Computed values

compound	symmetry	case	expt.	method	remark	result
Cd1 Cu2 S3 Se1 Sn1	Cm	Sb dopant on a Sn site, substitution level 1/4	-	DFT-r2SCAN	-	theoretical occupied-unoccupied gap 0.000 eV
Ge1 Te1	-	As dopant on a Te site (2-fold site) in a sheet, substitution level 1/16	-	DFT (LDA)	-	theoretical width of the largest electronic gap close to EF 0.890 eV; theoretical occupied-unoccupied gap 0.000 eV
HfMoGe	Pnma	(001) surface, 16.5 Å film	-	DFT-r2SCAN	-	E_surf 2.29 J/m^2
Lu2 O4 Zn1	C2/m	Er dopant on a Lu site (site 2 of 2), substitution level 1/8	-	DFT-PBEsol	-	ΔE_sub 0.44 eV
MgSc6Ir5	C2/m	Pt substituting for Ir (site 1 of 3), 1 in 10	-	BEEF-vdW	doubtful: it includes the strain energy of another functional's geometry	ΔE_sub -0.26 eV
Ca1 Cl2 O2 Pb2	C2/m	atomically thin sheet, 1-layer slab	-	r²SCAN+rVV10	-	electron effective mass m* 0.44 m0
Al6 Co1 Pt1 Rh4	Amm2	-	-	DFT-r2SCAN	doubtful: it includes the strain energy of another functional's geometry	mixing energy relative to PtCo5Al6 and PtRh5Al6 in the Cmmm structure 15.34 meV atom⁻¹
Ge2 Ru2 Sr1	I4/mmm	Al dopant on a Ge site, substitution level 1/10	-	DFT-HSE06	doubtful: it includes the strain energy of another functional's geometry	ΔE_sub 0.50 eV
Cu3NiTe3Se	R3m	-	-	DFT (LDA)	-	density of states N(E) averaged over approximately EF ± 0.4 eV 0.732 states/eV per atom
Mn1 O3 Tm1	Pnma	-	ordered moment 3.75 μB (orthorhombic perovskite, for Mn, 2 K, neutron powder diffraction)	HSEsol	-	largest local magnetic moment (spin contribution) 3.374 μ_B
Ag2 Au6 Mn1	C2/m	-	-	DFT-PBEsol	-	density of states N(E) averaged over approximately EF ± 0.4 eV 0.314 states/eV per atom; electron spin polarization in an energy window around EF -10.73 %; largest local magnetic moment (spin contribution) 4.073 μ_B
As1 Bi2 Sb3 Y6	C2	-	-	DFT-PBEsol	-	density of states N(E) averaged over approximately EF ± 0.4 eV 0.177 states/eV per atom; mixing energy relative to Y6AsSb5 and Y6AsBi5 in the C2/m structure 1.864 meV atom⁻¹